A (1 0 1)-oriented surface of Hf5AlPb2 in I4/mcm, #140 (4.9 Å thick film) was studied in r²SCAN, where its calculated VBM–CBM gap equals 0.00 eV.

Within HSE, a (1 1 0)-oriented surface of Mg2TaN3 in C2/c, #15 (9.9 Å thick film) is found to have a calculated VBM–CBM gap of 2.99 eV.

Within r²SCAN, Hf4Ni3Au in Pm, #6 is found to have a calculated VBM–CBM gap of 0.00 eV.

Within HSE, BaSrSnO4 in Cmcm, #63 is found to have a calculated VBM–CBM gap of 4.47 eV.

Within rVV10, a sheet of WMoS2Se2 in C2/m (1 layer) is found to have a calculated VBM–CBM gap of 1.54 eV. Measurements on WMoS2Se2 (alloy, P63/mmc) find an optical gap of 1.74 eV (nanostructure, UV-Vis absorbance).

An isolated sheet of MgPSe3 in R-3, #148 (2 ML) was studied in HSEsol, where its calculated VBM–CBM gap equals 3.00 eV.

Within vdW-DF2, Zr6CuGa2 in P-62m, #189 is found to have a calculated VBM–CBM gap of 0.00 eV.

A (1 0 0)-oriented surface of Na3TaS4 in I-42m, #121 (12.3 Å thick film) was studied in r²SCAN, where its calculated VBM–CBM gap equals 2.33 eV.

Within PBEsol+SOC, NpNi2Ge2 in I4/mmm, #139 (remark: not the ground state; doubtful) is found to have a calculated VBM–CBM gap of 0.00 eV.

Within rVV10, an isolated sheet of TiNiSnS3 in P2_1/m, #11 (3 ML) is found to have a calculated VBM–CBM gap of 0.00 eV.

A (1 0 1)-oriented surface of AgSn in I4/m, #87 (8.9 Å thick film) was studied in HSE12s, where its calculated VBM–CBM gap equals 0.00 eV.

Within WC, a (1 0 0)-oriented surface of MgTiO3 in P-1, #2 (10.0 Å thick film) is found to have a calculated VBM–CBM gap of 3.60 eV. As measured, bulk MgTiO3 (geikielite, R-3) has a band gap of 3.7 eV.

A (1 0 0)-oriented surface of Pd2CuAl in I4/mmm, #139 (12.0 Å thick film) was studied in HSE, where its calculated VBM–CBM gap equals 0.00 eV.

Within DFT-LDA, a (1 0 1)-oriented surface of CaPd4Sn2 in I4/mcm, #140 (14.5 Å thick film) is found to have a calculated VBM–CBM gap of 0.00 eV.

Within r²SCAN+D3(BJ), the (010) surface of Mg2Zn2Se3Te in Cm (10.4 Å film) is found to have a calculated VBM–CBM gap of 2.74 eV.

A (0 1 0)-oriented surface of LaCuO3 in Pbcm, #57 (12.6 Å thick film) was studied in HSE, where its calculated VBM–CBM gap equals 2.02 eV.